[LAK] dhcp Pd (P6₃/mmc, hexagonal): calculated band gap Eg = 0.00 eV [measured: Pd (Fm-3m): band gap 0 eV (a metal, no gap)]
[PET-OMat-S (machine-learned potential)] Co9 Ta2 Ti1 (P4/mmm, tetragonal): lowest Γ-point phonon frequency excluding acoustic modes (imaginary reported as negative) = 98.41 1/cm
[DFT-PBE] fcc Ni: mean density of states in a window of roughly ±0.2 eV centred on EF = 1.695 states/eV per atom, mean carrier speed at the Fermi energy = 2.758 10⁵ m/s, DOS spin polarization near EF = -79.49 %, Voigt–Reuss–Hill shear modulus = 93.83 GPa, modulus of elasticity (Hill average) = 243.0 GPa, c11 = 274.3 GPa [measured: shear modulus 80 GPa, Young's modulus 214 GPa (cold drawn), C11 250 GPa (single crystal, 298 K, demagnetised)]
[PET-OMat-S (machine-learned potential)] Ge1 Mo1 Si3 W1 (Cm, monoclinic), uniaxial strain ∥ [100]: +4.5%: V/N = 14.4 A^3/atom
[PBE+D3(BJ)] VWN2Se2 (P4mm), on the lattice of SnWN2Se2: mean distance to the closest neighbouring atom = 2.067 Å, mean bond length between the V site and its 4 nearest neighbours = 1.994 Å
[DFT-PBE] ordered Ge₀.₁Si₀.₉ (I4̄, tetragonal), with the lattice vectors of SnSi₉: mean distance to the closest neighbouring atom = 2.408 Å, mean bond length between the Ge site and its 4 nearest neighbours = 2.457 Å
[PET-OMAD-S (machine-learned potential)] Si3 Ta1 V4 (I4/mcm, tetragonal): V/N = 13.4 A^3/atom
[DFT (LDA)] Bi1 Sb1 (F4̄3m, cubic): calculated band gap Eg = 0.00 eV
[DFT-PBEsol] Al2 C4 Nb3 Ti3 (P3m1, trigonal), uniaxial strain ∥ [112̄0]: +2%: mean density of states in a window of roughly ±0.4 eV centred on EF = 0.325 states/eV per atom, ΔE vs. the undeformed cell = 4.505 meV/atom, longitudinal stress in uniaxial tension (+) or compression (−) = 5.915 GPa
[DFT-PBEsol] Ba2 O1 S1 (R3̄m, rhombohedral), (0001) plane strained biaxially by +2%: strain along the (0001) plane normal = -1.784 %
[DFT-PBEsol] Ag2 In1 Sb1 (I4/mmm, tetragonal), pressurized to 4 GPa: theoretical density = 9.441 g/cm3, mean distance to the closest neighbouring atom = 3.023 Å, mean bond length between the Ag site and its 8 nearest neighbours = 3.023 Å
[AM05] 6H-SiC (P6₃mc, hexagonal), uniaxial strain ∥ [112̄0]: +1%: directional harmonic mean hole mass ⟨1/mh*⟩⁻¹ = 0.618 m_e [measured: unstrained SiC (6H, P63mc): hole mass 1 m_e]
[PET-OMat-S (machine-learned potential)] N2 V1 W1 (P6₃/mmc, hexagonal): c44 = 269.0 GPa
[DFT (LDA)] S2 Zr1, freestanding sheet: VBM depth below vacuum = 6.55 eV
[DFT-PBEsol] C1 Ge1 Si6 (Pm, monoclinic), uniaxial strain ∥ [010]: +0.8%: mean density of states in a window of roughly ±0.2 eV centred on EF = 0.095 states/eV per atom, ΔE vs. the undeformed cell = 0.410 meV/atom, longitudinal stress in uniaxial tension (+) or compression (−) = 1.133 GPa
[MS2] rock-salt NaBr (Fm3̄m, cubic): V/N = 26.2 A^3/atom [measured: volume 26.64 Å³/atom (diffraction)]
[DFT-PBEsol] Al1 N3 Sc1 Y1 (P3m1, trigonal): c44 = 0.64 GPa
[DFT (LDA)] Ge2 Sb1 Sc1 Te5 (P3m1, trigonal), uniaxial strain ∥ [112̄0]: +0.5%: electron effective mass m* = 0.21 m_e
[PBE0@PBE] Bi1 Sb1 Te3, freestanding sheet, in-plane εxx = εyy = +1.6%: calculated band gap Eg = 1.60 eV
[AM05+U] Ca1 F4 Fe1 (I4/mcm, tetragonal): highest spin magnetic moment among all atomic sites = 3.792 Bohr magnetons
[DFT-PBE] Ag1 Eu1 O2 (R3̄m, rhombohedral): V/N = 17.9 A^3/atom
[AM05] MnCoNi6 (P4/mmm), +1.6% biaxial strain in the (001) plane, other dimensions held: DOS(EF) = 1.182 states/eV per atom, DOS spin polarization near EF = -64.64 %, highest spin magnetic moment among all atomic sites = 3.157 Bohr magnetons
[DFT-PBE] Al2 N7 Sc2 Y3 (R3m, rhombohedral): lattice parameter along the a axis = 3.250 Å, cell length c = 55.16 Å, theoretical density = 5.021 g/cm3, mean distance to the closest neighbouring atom = 2.266 Å, minimum distance from Y to its nearest neighbors = 2.366 Å, longest Y–neighbour distance in the first coordination sphere = 2.379 Å
[DFT-PBE] Ta3Mo3C4 (P3m1), -0.8% biaxial strain in the (0001) plane: mean density of states in a window of roughly ±0.4 eV centred on EF = 0.477 states/eV per atom, ΔE vs. the undeformed cell = 2.668 meV/atom, mean in-plane stress (negative in compression) = -4.064 GPa
[PET-OMat-S (machine-learned potential)] Bi1 Fe1 O6 Pb2 (Fm3̄m, cubic), pressurized to 5 GPa (remark: not the ground state): V/N = 13.6 A^3/atom
[HSEsol] Li2 Mg1 Mn3 O8 (R3̄m, rhombohedral): highest spin magnetic moment among all atomic sites = 3.039 Bohr magnetons [measured: Li2 Mg1 Mn3 O8 (cation-ordered cubic spinel, P4332): ordered moment 3 μB (powder, for Mn, 1.8 K, SQUID magnetisation isotherm up to 7 T)]
[DFT (LDA)] GaAlNP (P3m1): V/N = 15.2 A^3/atom
[DFT (LDA)] Al3 Fe1 Ga1 Ni3 (P4mm, tetragonal): mean density of states in a window of roughly ±0.2 eV centred on EF = 0.553 states/eV per atom
[RPBE] O4 Ta1 Ti1 (P4̄m2, tetragonal), pressurized to 12 GPa: V/N = 10.1 A^3/atom
[DFT-PBEsol] Dy1 N2 Y1 (P4/mmm, tetragonal): net magnetization = 1.26 μB/atom
[DFT-PBEsol] Ti3Cu3Ga2B (Amm2): calculated band gap Eg = 0.00 eV
[hybrid DFT (HSE06)] Mg1 O6 Si2 Zn1 (R3, rhombohedral), uniaxial strain ∥ [112̄0]: -3.6%: calculated band gap Eg = 6.74 eV